Volume: theory against experiment

Sr2Zn2As3 (C2/m). Calculations give 24.59 Å³/atom with SevenNet-l3i5 (machine-learned potential), 24.19 Å³/atom with DFT-HSE06, 23.63 Å³/atom with r2SCAN+rVV10, 23.32 Å³/atom with DFT-PBEsol and 24 Å³/atom with DFT-r2SCAN. In the lab it is 23.86 Å³/atom (173 K, diffraction).

C3H7N5O6 (P-1). Calculations give 8.96 Å³/atom with r2SCAN+rVV10. Experiment gives 9.56 Å³/atom (150 K, diffraction).

(C12H10O4N2)Cl2 (C2). Calculations give 10.6 Å³/atom with r2SCAN+rVV10. Experiment gives 11.06 Å³/atom (173 K, diffraction).

KYW2O8 (C2/c). Calculations give 13.16 Å³/atom with DFT-r2SCAN. Measurements give 13.10 Å³/atom (diffraction).

CuNbO3 (C2/m). Calculations give 14.5 Å³/atom with DFT-PBE, 13.3 Å³/atom with r2SCAN+D3(BJ), 14.63 Å³/atom with MACE-MPA-0 (machine-learned potential), 14.04 Å³/atom with DFT-HSE06 and 13.82 Å³/atom with DFT-PBEsol. In the lab it is 13.54 Å³/atom (diffraction).

C11H8AuCl2N (Cc). Calculations give 11.23 Å³/atom with r2SCAN+rVV10. Measurements give 11.93 Å³/atom (293 K, diffraction).

LaCoGe3 (I4mm). Calculations give 18.32 Å³/atom with DFT-HSE06, 18.93 Å³/atom with DFT-PBE, 17.69 Å³/atom with DFT (LDA), 18.57 Å³/atom with DFT-r2SCAN and 18.28 Å³/atom with PBE0. Experiment gives 18.67 Å³/atom (diffraction).

TiAl3-type Pd3Tl (I4/mmm). Calculations give 16.11 Å³/atom with DFT-PBEsol, 16.52 Å³/atom with DFT-r2SCAN, 16.97 Å³/atom with DFT-PBE and 16.08 Å³/atom with PET-OMAD-S (machine-learned potential). In the lab it is 16.11 Å³/atom (diffraction).

C16H6Cl2N4 (P21/c). Calculations give 11.44 Å³/atom with HSE06+D3(BJ), 11.26 Å³/atom with r2SCAN+D4, 11.18 Å³/atom with r2SCAN+D3(BJ), 10.25 Å³/atom with DFT (LDA) and 11.11 Å³/atom with rVV10. Experiment gives 11.69 Å³/atom (296 K, diffraction).

Cs3HgBr5 (Pnma). Calculations give 39.6 Å³/atom with r2SCAN+rVV10. Experiment gives 40.47 Å³/atom (diffraction).

InNbO4 (P2/c). Calculations give 12.09 Å³/atom with DFT-r2SCAN, 12.46 Å³/atom with DFT-PBE, 12.06 Å³/atom with DFT-PBEsol, 12.24 Å³/atom with rev-vdW-DF2 and 11.71 Å³/atom with DFT (LDA). Measurements give 11.96 Å³/atom (diffraction).

Si (P-3m1). Calculations give 20.05 Å³/atom with DFT-r2SCAN. In the lab it is 23.58 Å³/atom (diffraction).

AuCu3-type GdSn3. Calculations give 26.51 Å³/atom with DFT-PBE and 26.02 Å³/atom with DFT-r2SCAN. In the lab it is 25.46 Å³/atom (diffraction).

Zn3As2 (Pn-3m). Calculations give 20.73 Å³/atom with DFT-PBE, 21.23 Å³/atom with PET-OMat-S (machine-learned potential), 19.89 Å³/atom with DFT-PBEsol, 20.52 Å³/atom with DFT-HSE06 and 21.21 Å³/atom with PW91. Experiment gives 19.61 Å³/atom (diffraction).

C5H8Cl8Nb2O5 (P21/c). Calculations give 15.74 Å³/atom with rVV10, 15.85 Å³/atom with r2SCAN+D3(BJ), 16 Å³/atom with r2SCAN+D3(BJ)-ATM and 16.18 Å³/atom with PET-OMat-S+D3(BJ) (machine-learned potential). In the lab it is 15.98 Å³/atom (173 K, diffraction).

CsTi2Cl7 (P2/c). Calculations give 25.87 Å³/atom with r2SCAN+U+rVV10, 28.54 Å³/atom with DFT-PBE and 26.83 Å³/atom with DFT-r2SCAN. Measurements give 26.16 Å³/atom (diffraction).